With r²SCAN+rVV10 shifted to the HSE06 gap, we obtain for C$_{10}$H$_{12}$Cl$_{2}$CuN$_{4}$O$_{2}$ in P$\bar{1}$ a RI (long-wavelength limit) of 1.91, an optical dielectric constant of 3.63, a refractive index at a wavelength of 589 nm of 2.06, an optical anisotropy Δn in the long-wavelength limit of 0.598, a refractive-index anisotropy at 589 nm of 0.803 and a photon energy at which the direct absorption coefficient reaches 1 μm⁻¹ of 2.52 eV.

Calculations on Na$_{3}$SbSe$_{3}$ in P2$_{1}$3 with r²SCAN+rVV10 shifted to the HSE06 gap yield a RI (long-wavelength limit) of 2.46, an optical dielectric constant of 6.05, a refractive index at a wavelength of 589 nm of 2.76, an Abbe number V$_{d}$ of 4.3, a photon energy at which the direct absorption coefficient reaches 1 μm⁻¹ of 2.79 eV and a calculated absorption edge offset above E$_{g}$ of 0.07 eV.

Calculations on rock-salt LiH with r²SCAN shifted to the HSE06 gap yield a RI (long-wavelength limit) of 1.92, an optical dielectric constant of 3.67, a refractive index at a wavelength of 589 nm of 2.00, an Abbe number V$_{d}$ of 15, a photon energy at which the direct absorption coefficient reaches 1 μm⁻¹ of 3.97 eV and a calculated absorption edge offset above E$_{g}$ of 0.00 eV. As measured, LiH (Fm-3m) has a refractive index of 1.9 (prism indices at 436-589 nm extrapolated to infinite wavelength) and an electronic permittivity of 3.61.

With r²SCAN+rVV10 shifted to the HSE06 gap, we obtain for C$_{24}$H$_{16}$Cu$_{2}$FeI$_{4}$N$_{8}$ in P$\bar{1}$ a RI (long-wavelength limit) of 1.97, an optical dielectric constant of 3.88, a refractive index at a wavelength of 589 nm of 2.05, an optical anisotropy Δn in the long-wavelength limit of 0.342, a refractive-index anisotropy at 589 nm of 0.385 and an Abbe number V$_{d}$ of 15.

With r²SCAN+rVV10 shifted to the HSE06 gap, we obtain for ZnHg$_{2}$F$_{8}$ in P$\bar{1}$ a RI (long-wavelength limit) of 2.41, an optical dielectric constant of 5.80, a refractive index at a wavelength of 589 nm of 3.70, an optical anisotropy Δn in the long-wavelength limit of 1.197, a refractive-index anisotropy at 589 nm of 2.240 and a photon energy at which the direct absorption coefficient reaches 1 μm⁻¹ of 1.82 eV.

With r²SCAN+rVV10 shifted to the HSE06 gap, we obtain for BiTeSe in C2/m a RI (long-wavelength limit) of 4.29, an optical dielectric constant of 18.4, a refractive index at a wavelength of 589 nm of 4.34, an optical anisotropy Δn in the long-wavelength limit of 1.630, a refractive-index anisotropy at 589 nm of 1.018 and a photon energy at which the direct absorption coefficient reaches 1 μm⁻¹ of 0.76 eV.

With r²SCAN+U shifted to the HSE06 gap, we obtain for BaFe$_{2}$Nb$_{2}$P$_{6}$O$_{24}$ in P2$_{1}$/c a RI (long-wavelength limit) of 1.78, an optical dielectric constant of 3.16, a refractive index at a wavelength of 589 nm of 1.82, an optical anisotropy Δn in the long-wavelength limit of 0.017, a refractive-index anisotropy at 589 nm of 0.018 and an Abbe number V$_{d}$ of 24.

With r²SCAN+U shifted to the HSE06 gap, we obtain for FeZnSiO$_{4}$ in Cmcm a RI (long-wavelength limit) of 1.84, an optical dielectric constant of 3.37, a refractive index at a wavelength of 589 nm of 1.86, an optical anisotropy Δn in the long-wavelength limit of 0.050, a refractive-index anisotropy at 589 nm of 0.052 and a photon energy at which the direct absorption coefficient reaches 1 μm⁻¹ of 4.71 eV.

Calculations on AgZnPO4 in P21 with r²SCAN shifted to the HSE06 gap yield a RI (long-wavelength limit) of 1.71, an optical dielectric constant of 2.93, a refractive index at a wavelength of 589 nm of 1.73, an optical anisotropy Δn in the long-wavelength limit of 0.017, a refractive-index anisotropy at 589 nm of 0.017 and an Abbe number V$_{d}$ of 52.

With r²SCAN shifted to the HSE06 gap, we obtain for Ca2LaAgS4 in P2/m a RI (long-wavelength limit) of 2.33, an optical dielectric constant of 5.42, a refractive index at a wavelength of 589 nm of 2.45, an optical anisotropy Δn in the long-wavelength limit of 0.055, a refractive-index anisotropy at 589 nm of 0.064 and a photon energy at which the direct absorption coefficient reaches 1 μm⁻¹ of 3.28 eV.

Calculations on Bi2SbS4I in C2/m with r²SCAN shifted to the HSE06 gap with spin–orbit coupling yield a RI (long-wavelength limit) of 3.92, an optical dielectric constant of 15.4, a refractive index at a wavelength of 589 nm of 4.21, an optical anisotropy Δn in the long-wavelength limit of 0.597, a refractive-index anisotropy at 589 nm of 0.715 and a photon energy at which the direct absorption coefficient reaches 1 μm⁻¹ of 0.88 eV.

Calculations on BaH$_{4}$S$_{3}$ in Pmc2$_{1}$ with r²SCAN+rVV10 shifted to the HSE06 gap yield a RI (long-wavelength limit) of 1.89, an optical dielectric constant of 3.57, a refractive index at a wavelength of 589 nm of 1.94, an optical anisotropy Δn in the long-wavelength limit of 0.104, a refractive-index anisotropy at 589 nm of 0.119 and an Abbe number V$_{d}$ of 26.

Calculations on SnCu$_{2}$I$_{4}$ in C2/m with r²SCAN+rVV10 shifted to the HSE06 gap yield a RI (long-wavelength limit) of 2.46, an optical dielectric constant of 6.07, a refractive index at a wavelength of 589 nm of 2.67, an optical anisotropy Δn in the long-wavelength limit of 0.148, a refractive-index anisotropy at 589 nm of 0.204 and a photon energy at which the direct absorption coefficient reaches 1 μm⁻¹ of 2.91 eV.

Calculations on arsenopyrite-type RhSb$_{2}$ with r²SCAN shifted to the HSE06 gap yield a RI (long-wavelength limit) of 5.28, an optical dielectric constant of 27.9, a refractive index at a wavelength of 589 nm of 5.12, an optical anisotropy Δn in the long-wavelength limit of 0.240, a refractive-index anisotropy at 589 nm of 0.684 and a photon energy at which the direct absorption coefficient reaches 1 μm⁻¹ of 0.64 eV.

Calculations on C$_{24}$H$_{24}$N$_{4}$O$_{4}$Si in P$\bar{1}$ with r²SCAN+rVV10 shifted to the HSE06 gap yield a RI (long-wavelength limit) of 1.75, an optical dielectric constant of 3.05, a refractive index at a wavelength of 589 nm of 1.79, an optical anisotropy Δn in the long-wavelength limit of 0.264, a refractive-index anisotropy at 589 nm of 0.319 and an Abbe number V$_{d}$ of 21.

Calculations on Ti$_{4}$Mg$_{2}$O$_{9}$ in P$\bar{3}$c1 with r²SCAN+U shifted to the HSE06 gap yield a RI (long-wavelength limit) of 3.00, an optical dielectric constant of 9.02, a refractive index at a wavelength of 589 nm of 1.37, an optical anisotropy Δn in the long-wavelength limit of 1.205, a refractive-index anisotropy at 589 nm of 1.496 and a photon energy at which the direct absorption coefficient reaches 1 μm⁻¹ of 0.91 eV.

With r²SCAN shifted to the HSE06 gap, we obtain for RhBaSbO$_{6}$ in P312 a RI (long-wavelength limit) of 2.30, an optical dielectric constant of 5.31, a refractive index at a wavelength of 589 nm of 1.86, an optical anisotropy Δn in the long-wavelength limit of 0.270, a refractive-index anisotropy at 589 nm of 0.747 and a photon energy at which the direct absorption coefficient reaches 1 μm⁻¹ of 1.73 eV.

Calculations on monoclinic Mo$_{2}$Ag$_{2}$O$_{7}$ with r²SCAN shifted to the HSE06 gap yield a RI (long-wavelength limit) of 2.35, an optical dielectric constant of 5.51, a refractive index at a wavelength of 589 nm of 2.48, an optical anisotropy Δn in the long-wavelength limit of 0.030, a refractive-index anisotropy at 589 nm of 0.046 and an Abbe number V$_{d}$ of 12.

Calculations on SrS$_{4}$O$_{13}$ in C2/c with r²SCAN shifted to the HSE06 gap yield a RI (long-wavelength limit) of 1.61, an optical dielectric constant of 2.60, a refractive index at a wavelength of 589 nm of 1.63, an optical anisotropy Δn in the long-wavelength limit of 0.015, a refractive-index anisotropy at 589 nm of 0.016 and an Abbe number V$_{d}$ of 71.

With r²SCAN shifted to the HSE06 gap, we obtain for Cs2RbKV2O7 in C2/m a RI (long-wavelength limit) of 1.77, an optical dielectric constant of 3.14, a refractive index at a wavelength of 589 nm of 1.81, an optical anisotropy Δn in the long-wavelength limit of 0.094, a refractive-index anisotropy at 589 nm of 0.099 and an Abbe number V$_{d}$ of 31.

With r²SCAN+rVV10 shifted to the HSE06 gap, we obtain for C15H10BrClO2S in P-1 a RI (long-wavelength limit) of 1.84, an optical dielectric constant of 3.39, a refractive index at a wavelength of 589 nm of 1.90, an optical anisotropy Δn in the long-wavelength limit of 0.192, a refractive-index anisotropy at 589 nm of 0.218 and an Abbe number V$_{d}$ of 20.

Calculations on BaSc2Si3O10 in P21/m with r²SCAN shifted to the HSE06 gap yield a RI (long-wavelength limit) of 1.75, an optical dielectric constant of 3.05, a refractive index at a wavelength of 589 nm of 1.76, an optical anisotropy Δn in the long-wavelength limit of 0.037, a refractive-index anisotropy at 589 nm of 0.040 and an Abbe number V$_{d}$ of 58.

Calculations on SnIn$_{2}$O$_{5}$ in Cmcm with r²SCAN shifted to the HSE06 gap yield a RI (long-wavelength limit) of 1.90, an optical dielectric constant of 3.59, a refractive index at a wavelength of 589 nm of 1.94, an optical anisotropy Δn in the long-wavelength limit of 0.039, a refractive-index anisotropy at 589 nm of 0.042 and an Abbe number V$_{d}$ of 24.

With r²SCAN+rVV10 shifted to the HSE06 gap, we obtain for Bi$_{2}$S$_{3}$ in R$\bar{3}$m a RI (long-wavelength limit) of 3.52, an optical dielectric constant of 12.4, a refractive index at a wavelength of 589 nm of 4.43, an optical anisotropy Δn in the long-wavelength limit of 0.227, a refractive-index anisotropy at 589 nm of 0.243 and a photon energy at which the direct absorption coefficient reaches 1 μm⁻¹ of 1.80 eV. In the lab, Bi2S3 (orthorhombic, Pnma) shows an electronic permittivity of 10.9.

With r²SCAN shifted to the HSE06 gap, we obtain for ZnLi$_{2}$GeO$_{4}$ in Pc a RI (long-wavelength limit) of 1.72, an optical dielectric constant of 2.95, a refractive index at a wavelength of 589 nm of 1.74, an optical anisotropy Δn in the long-wavelength limit of 0.011, a refractive-index anisotropy at 589 nm of 0.012 and an Abbe number V$_{d}$ of 46.

Calculations on TiAg$_{2}$BaF$_{8}$ in P2/m with r²SCAN shifted to the HSE06 gap yield a RI (long-wavelength limit) of 1.63, an optical dielectric constant of 2.67, a refractive index at a wavelength of 589 nm of 1.66, an optical anisotropy Δn in the long-wavelength limit of 0.045, a refractive-index anisotropy at 589 nm of 0.052 and an Abbe number V$_{d}$ of 31.

Calculations on HfNaRbCl$_{6}$ in P$\bar{3}$1c with r²SCAN+rVV10 shifted to the HSE06 gap yield a RI (long-wavelength limit) of 1.65, an optical dielectric constant of 2.74, a refractive index at a wavelength of 589 nm of 1.68, an optical anisotropy Δn in the long-wavelength limit of 0.000, a refractive-index anisotropy at 589 nm of 0.000 and an Abbe number V$_{d}$ of 35.

With r²SCAN+rVV10 shifted to the HSE06 gap, we obtain for C$_{4}$H$_{6}$PtS$_{6}$ in P2$_{1}$/c a RI (long-wavelength limit) of 2.26, an optical dielectric constant of 5.13, a refractive index at a wavelength of 589 nm of 2.53, an optical anisotropy Δn in the long-wavelength limit of 0.604, a refractive-index anisotropy at 589 nm of 0.922 and a photon energy at which the direct absorption coefficient reaches 1 μm⁻¹ of 1.93 eV.

Calculations on MgEuRb$_{2}$Sb$_{2}$ in P$\bar{4}$m2 with r²SCAN+rVV10 shifted to the HSE06 gap yield a RI (long-wavelength limit) of 2.50, an optical dielectric constant of 6.26, a refractive index at a wavelength of 589 nm of 2.83, an optical anisotropy Δn in the long-wavelength limit of 0.082, a refractive-index anisotropy at 589 nm of 0.180 and a photon energy at which the direct absorption coefficient reaches 1 μm⁻¹ of 1.71 eV.

Calculations on Ir$_{2}$Se$_{3}$ in R$\bar{3}$c with r²SCAN shifted to the HSE06 gap yield a RI (long-wavelength limit) of 4.08, an optical dielectric constant of 16.7, a refractive index at a wavelength of 589 nm of 5.36, an optical anisotropy Δn in the long-wavelength limit of 0.015, a refractive-index anisotropy at 589 nm of 0.175 and a photon energy at which the direct absorption coefficient reaches 1 μm⁻¹ of 1.52 eV.

With r²SCAN+U shifted to the HSE06 gap, we obtain for NiGe(BO3)2 in R-3 a RI (long-wavelength limit) of 1.82, an optical dielectric constant of 3.32, a refractive index at a wavelength of 589 nm of 1.84, an optical anisotropy Δn in the long-wavelength limit of 0.079, a refractive-index anisotropy at 589 nm of 0.083 and an Abbe number V$_{d}$ of 61.

Calculations on Cu$_{2}$Nd$_{2}$O$_{2}$SeS in P4mm with r²SCAN shifted to the HSE06 gap yield a RI (long-wavelength limit) of 2.54, an optical dielectric constant of 6.43, a refractive index at a wavelength of 589 nm of 2.69, an optical anisotropy Δn in the long-wavelength limit of 0.115, a refractive-index anisotropy at 589 nm of 0.160 and a photon energy at which the direct absorption coefficient reaches 1 μm⁻¹ of 2.73 eV.